* zinc blende ZnSe (F-43m): revPBE+D3 formation energy -0.62 eV per atom [experiment: formation enthalpy = -39.1 kcal/mol (stilleite, 298 K)]
* K2CuGa3Se6 (C2/c), on the r2SCAN+rVV10 structure: hybrid DFT (HSE06) calculated least direct gap 2.41 eV
* cubic FeV2O4: BEEF-vdW spin moment of Fe 3.24 μB, spin moment of V 1.58 μB [experiment: ordered moment = 0.85 μB (spinel, for V)]
* aragonite calcium carbonate (Pnma): revPBE+D3 volume 11.4 Å³ per atom [experiment: volume = 11.35 Å³/atom (diffraction)]